SrAlSn (P3m1) | LDA | mean atomic volume: 27.2 Å³ per atom
YGe2Si (Cmcm) | r²SCAN+rVV10 | mean atomic volume: 20.0 Å³ per atom
KTaWSi4N8 (Pmm2) | r2SCAN | mean atomic volume: 11.8 Å³ per atom
InSiPS (Cmc21) | r²SCAN+rVV10 | mean atomic volume: 22.8 Å³ per atom
Cr4SiB4 (Immm) | r2SCAN | mean atomic volume: 8.6 Å³ per atom
InGa3S4 (Cmce) | r²SCAN+rVV10 | mean atomic volume: 22.8 Å³ per atom
Ca2ZrNbO6 (P21/c) | r²SCAN+rVV10 | mean atomic volume: 12.5 Å³ per atom
Ni2Be2Si (P3m1) | r2SCAN | mean atomic volume: 10.5 Å³ per atom
Ti4Ge2N7 (P-3m1) | r²SCAN+rVV10 | mean atomic volume: 10.4 Å³ per atom
PtAg2H2 (Cmcm) | r²SCAN+D4 | mean atomic volume: 12.1 Å³ per atom
BeCrO4 (I-4) | r²SCAN+U | mean atomic volume: 14.8 Å³ per atom
WRu (P4/mmm) | r2SCAN | mean atomic volume: 14.7 Å³ per atom
ordered TiW1.5Mo2.5Re2 (P4/mmm) | PBEsol | mean atomic volume: 15.1 Å³ per atom
TiMn2Co6Si3 (Immm) | r2SCAN | mean atomic volume: 11.2 Å³ per atom
AgBS2 (I-42d) | r2SCAN | mean atomic volume: 16.1 Å³ per atom
YBiO3 (Pnma) | HSE06+D3 | mean atomic volume: 13.7 Å³ per atom
ordered LiTa0.125Nb0.875O3 (R3) | HSE06 | mean atomic volume: 10.5 Å³ per atom
Ti2Ta2Ga5Sb3 (P2) | r²SCAN+rVV10 | mean atomic volume: 17.7 Å³ per atom
ZnThN2 (Pnma) | HSE06 | mean atomic volume: 13.7 Å³ per atom
RbCa2Y3In2Te8 (C2/m) | r2SCAN | mean atomic volume: 34.6 Å³ per atom
2H-CuScO2 (P63/mmc) | r2SCAN | mean atomic volume: 12.7 Å³ per atom; vs observed: volume 12.79 Å³/atom (300 K, diffraction)
V5NiSi2 (P-4m2) | PBEsol | mean atomic volume: 12.2 Å³ per atom
Li3MgGeP3 (C2221), spin-paired calculation | r2SCAN | mean atomic volume: 18.4 Å³ per atom
Ba2Sr2LaAl3Ta2O15 (R-3m) | r2SCAN | mean atomic volume: 12.0 Å³ per atom